{"compound": "MgZrAu", "space_group": "P4/nmm, No. 129", "method": "HISS", "volume [Å³/atom]": 20}
{"compound": "diamond (carbon)", "method": "HSE06 hybrid DFT", "volume [Å³/atom]": 6, "experimental value": "volume = 5.67 Å³/atom (293 K, diffraction)"}
{"compound": "Al5N3PAs", "space_group": "Imm2, No. 44", "system": "(010) in-plane biaxial strain of +1%", "method": "DFT (PBEsol)", "volume [Å³/atom]": 14}
{"compound": "Hf4Ru3Zn", "space_group": "P4/mmm, No. 123", "system": "at 4 GPa", "method": "DFT (PBEsol)", "volume [Å³/atom]": 16}
{"compound": "Ti5Se4", "space_group": "I4/m", "method": "DFT (PBEsol)", "volume [Å³/atom]": 18}
{"compound": "V3Pb", "space_group": "Cmcm, No. 63", "method": "DFT (PBEsol)", "volume [Å³/atom]": 16, "experimental value": "V3Pb (Pm-3n): volume = 15.04 Å³/atom (diffraction)"}
{"compound": "NiCuAl2", "space_group": "P4/mmm", "method": "BEEF-vdW", "volume [Å³/atom]": 13}
{"compound": "Ga4BPAs4", "space_group": "Imm2, No. 44", "method": "GFN1-xTB (tight binding)", "volume [Å³/atom]": 21}
{"compound": "Ti4CoNi3", "space_group": "P-1, No. 2", "system": "P-1 site ordering, fraction of unlike pairs = 38%", "method": "PET-OMat-S (machine-learned potential)", "volume [Å³/atom]": 14}
{"compound": "bismuth oxide fluoride", "space_group": "R-3m, No. 166", "system": "at 3 GPa", "method": "HSE06 hybrid DFT", "volume [Å³/atom]": 15, "experimental value": "BiOF (P4/nmm) at ambient pressure: volume = 14.66 Å³/atom (diffraction)"}
{"compound": "B20 PtAl", "method": "CHGNet 0.3.0 (machine-learned potential)", "volume [Å³/atom]": 15}
{"compound": "VMo2TaSe8", "space_group": "P3m1", "system": "-1.5% uniaxial strain along [11-20]", "method": "rev-vdW-DF2", "volume [Å³/atom]": 21}